Calculated properties

We ran DFT (r2SCAN) on hexagonal Ge3Si (space group P-6m2) (+3% uniaxial strain along [0001]) and found that its lowest optical phonon at the zone centre (negative if imaginary) is 53.73 cm⁻¹.

We ran PBE+D3(BJ) on rhombohedral Zn6PAs3 (space group R-3m) and found that its volume is 20 Å³/atom.

We ran PW91 on D022 tantalum trialuminide and found that its formation energy is -0.3 eV/atom. As measured, it has a formation enthalpy of -95.3 kJ/mol (298 K, Knudsen effusion mass spectrometry).

When Ga3P2Sb (space group P3m1) is calculated with MS2 (remark: doubtful: the gap is so narrow that the bands may be crossed or inverted), the theoretical smallest direct gap is 0.104 eV. Experiment gives Ga3P2Sb (alloy, F-43m) a band gap of 1.7 eV (film, spectroscopic ellipsometry).

When monoclinic dicesium selenide (space group P21/c) is calculated with DFT (PBE), the density is 4.103 g/cm³, the mean distance to the nearest neighbour is 3.600 Å, the lattice constant a is 5.609 Å, the lattice constant b is 9.100 Å, the lattice constant c is 12.28 Å and the β of the conventional cell is 117.1 °. Experimentally, Cs2Se (phase not stated) has a density of 4.39 g/cm³ (pycnometric).

When trigonal CrTiPSb (space group P3m1) (at 2 GPa) is calculated with rSCAN, the magnetic moment is 0.7 μB/atom.

When rhombohedral CoNi2Cu2 (space group R3m) (+1% biaxial strain in the (0001) plane, other dimensions held) is calculated with EAM (force field), the energy relative to the unstrained cell is 2.558 meV/atom and the mean in-plane stress, positive in tension is 3.500 GPa.

When orthorhombic Pb2SbVO6 (space group Amm2) (+2.25% biaxial strain in the (100) plane) is calculated with DFT (PBE) (remark: doubtful), the lattice constant c is 8.307 Å.